Calculated properties

As4CaNiPdSr [P1], ε_[100] = -0.5%, uniaxial
functional: DFT-r2SCAN
atomic volume: 20.4 A^3/atom

CoIrRu [P3m1]
functional: DFT-PBEsol
atomic volume: 12.7 A^3/atom

AlAs2BGaP [P1], P1 chemical order, 50% hetero-pairs
functional: DFT-PBEsol
remark: doubtful: it relaxed to a cell whose proportions differ from the given one's by over 8%
atomic volume: 18.6 A^3/atom

CSe2 [P4_2/mnm], at a pressure of 3 GPa
functional: r2SCAN+D3(BJ)
atomic volume: 24.0 A^3/atom

MgZrCoIn [F-43m]
functional: DFT-HSE06
atomic volume: 16.8 A^3/atom

BIrO3 [R-3c]
functional: PET-OMat-S (machine-learned potential)
atomic volume: 9.4 A^3/atom

AsB5P2Sb2 [R3m]
functional: DFT-PBEsol
atomic volume: 14.5 A^3/atom

CoCu4Ti3 [P4mm]
functional: OFR2
atomic volume: 12.9 A^3/atom

Pd2Au5AgHg [P1]
functional: PET-MAD-S 1.6 (machine-learned potential)
atomic volume: 17.5 A^3/atom

Bi2Hf5N3 [R-3m]
functional: DFT-r2SCAN
atomic volume: 16.1 A^3/atom

MoTi2Zn2Zr [Cmmm], ε_[001] = +1.5%, uniaxial
functional: DFT-PBEsol
atomic volume: 16.2 A^3/atom

Cu2HgSnTe4 [I-42m], -1.5% biaxial strain in the (100) plane
functional: PET-MAD-S 1.6+D3(BJ) (machine-learned potential)
atomic volume: 29.5 A^3/atom

CrO6RbTe [P312]
functional: DFT-PBEsol
atomic volume: 15.7 A^3/atom

Cu2LiY2 [P4/mbm]
functional: DFT-PBEsol
atomic volume: 20.6 A^3/atom

Ag2S4SnSr [I222], ε_[010] = -0.8%, uniaxial
functional: DFT-PBEsol
atomic volume: 23.0 A^3/atom

BrCr2ITe2 [Pmm2], NM calculation
functional: rev-vdW-DF2
atomic volume: 25.7 A^3/atom

AlCo4GeMn2 [P4/mmm]
functional: DFT-r2SCAN
atomic volume: 11.4 A^3/atom

Al3As2GaP2 [Pm], ε_[010] = -3%, uniaxial
functional: DFT-PBEsol
atomic volume: 21.2 A^3/atom

Co6PdPt [P4/mmm], ε_[110] = +2.4%, uniaxial
functional: MACE-MPA-0 (machine-learned potential)
atomic volume: 12.3 A^3/atom

Cu2HgS3SnTe [Cm]
functional: PET-OMat-S (machine-learned potential)
atomic volume: 24.0 A^3/atom

RbIrSbO6 [P312]
functional: DFT-r2SCAN
atomic volume: 16.9 A^3/atom

FrCrF6 [R-3m], no spin
functional: DFT-PBEsol
atomic volume: 18.0 A^3/atom

CuIn2NaSe4 [C2]
functional: DFT-PBEsol
atomic volume: 26.9 A^3/atom

C11b AlCr2 [I4/mmm], ε_[100] = +2%, uniaxial
functional: DFT-PBEsol
atomic volume: 12.3 A^3/atom

C3In3Sc [P6_3/mmc]
functional: PET-OMat-S (machine-learned potential)
atomic volume: 15.8 A^3/atom

BaO6Pt2Sr [P3m1]
functional: DFT-PBEsol
atomic volume: 14.9 A^3/atom

C3S2Ti6 [C2/m]
functional: DFT-PBEsol
atomic volume: 12.8 A^3/atom

In2AsSb [Aem2]
functional: DFT-r2SCAN
atomic volume: 31.7 A^3/atom

BaBiLaO6Zr [R3]
functional: DFT-HSE06
atomic volume: 16.7 A^3/atom

Mo5Nb2 [R-3m]
functional: PET-OMat-S (machine-learned potential)
atomic volume: 16.4 A^3/atom

AgInTe2 [Pca2_1]
functional: SevenNet-l3i5 (machine-learned potential)
atomic volume: 35.1 A^3/atom
measured: AgInTe2 (I-42d): volume = 33.02 Å³/atom (diffraction)

In2Se4Zn [R3m], +3% biaxial strain parallel to (0001)
functional: SevenNet-0+D3(BJ) (machine-learned potential)
atomic volume: 27.3 A^3/atom
measured: unstrained In2Se4Zn (I-4): volume = 26.60 Å³/atom (diffraction)